Sr2YIrO6 (space group P21/c); r²SCAN; volume 13.7 A^3/atom
rubidium mercury protactinium bromide RbHg2PaBr6 (space group P21/c); r2SCAN+rVV10; volume 37.7 A^3/atom
La-Ni-Zn compound La2Ni3Zn2 (space group C2/m); r²SCAN; volume 18.2 A^3/atom
cesium gold hydride Cs6Au4H (space group P4/mnc); r²SCAN; volume 40.9 A^3/atom
manganese indium fluoride MnInF5 (space group C2/c); r2SCAN+U; volume 14.8 A^3/atom
CaLaPdZn (space group F-43m); r²SCAN; volume 24.2 A^3/atom
Li-Pt-Al compound Li2PtAl2 (space group R-3m); r²SCAN; volume 14.3 A^3/atom
C12H8F3N3O (space group P-1); r2SCAN+rVV10; volume 9.5 A^3/atom
MnS2 (space group P63mc); r2SCAN+rVV10; volume 18.3 A^3/atom; vs expt.: MnS2 (Pa-3): volume 18.76 Å³/atom (diffraction)
Ni5Cu5Zn2 (space group C2/m); r²SCAN; volume 11.2 A^3/atom
titanium tin selenide TiSnSe3 (space group P21/m); r2SCAN+rVV10; volume 24.4 A^3/atom
barium silver fluoride BaAgF4 (space group Cmcm); r²SCAN; volume 16.9 A^3/atom
cerium iridium boride CeIr2B2 (space group Fddd); r²SCAN; volume 15.1 A^3/atom; vs expt.: volume 15.02 Å³/atom (diffraction)
barium hafnium fluoride BaHf2F10 (space group C2/c); r²SCAN; volume 15.2 A^3/atom
lanthanum palladium gold germanide La2PdAu3Ge4 (space group P-4m2); r²SCAN; volume 20.7 A^3/atom
rubidium thallium chloride Rb2Tl2Cl5 (space group Ima2); r2SCAN+rVV10; volume 35.4 A^3/atom
Mg-Au compound MgAu5 (space group P-62m); r²SCAN; volume 17.4 A^3/atom
ordered Ba0.5Sr0.5Au (space group Amm2); r²SCAN; volume 31.6 A^3/atom
Ni3Pt (space group Pnma); r²SCAN; volume 12.0 A^3/atom
Ag-Au-In compound Ag5Au2In (space group Pbam); r²SCAN; volume 17.8 A^3/atom
Cs2PuI2Cl2 (space group I4/mmm); r2SCAN+rVV10; volume 42.2 A^3/atom
La-Al-Sn compound La8Al2Sn (space group Immm); r²SCAN; volume 31.9 A^3/atom
C12H22CoO6 (space group P-1); r2SCAN+rVV10; volume 8.5 A^3/atom; vs expt.: volume 9.69 Å³/atom (295 K, diffraction)
BaH4I2O10·2H2O (space group C2/c); r²SCAN; volume 10.4 A^3/atom
Nd2Ni2Cd (space group P4/mbm); r²SCAN; volume 21.4 A^3/atom; vs expt.: volume 21.33 Å³/atom (diffraction)
C7H11ClCuN2O (space group P-1); r2SCAN+rVV10; volume 9.2 A^3/atom; vs expt.: volume 9.98 Å³/atom (293 K, diffraction)
Rb2Sn2SeS2 (space group C2/m); r2SCAN+rVV10; volume 30.7 A^3/atom
tantalum telluride TaTe2 (space group P-6m2); r2SCAN+rVV10; volume 27.6 A^3/atom; vs expt.: TaTe2 (C2/m): volume 26.32 Å³/atom (diffraction)
Sc-Zr compound Sc5Zr4 (space group I4/mmm); r²SCAN; volume 24.0 A^3/atom
Pa3TeI7 (space group P3m1); r2SCAN+rVV10; volume 39.3 A^3/atom
FePd6Cu3 (space group P21/m); r²SCAN; volume 13.8 A^3/atom
niobium sulfide Nb3S5 (space group P1); r²SCAN; volume 18.4 A^3/atom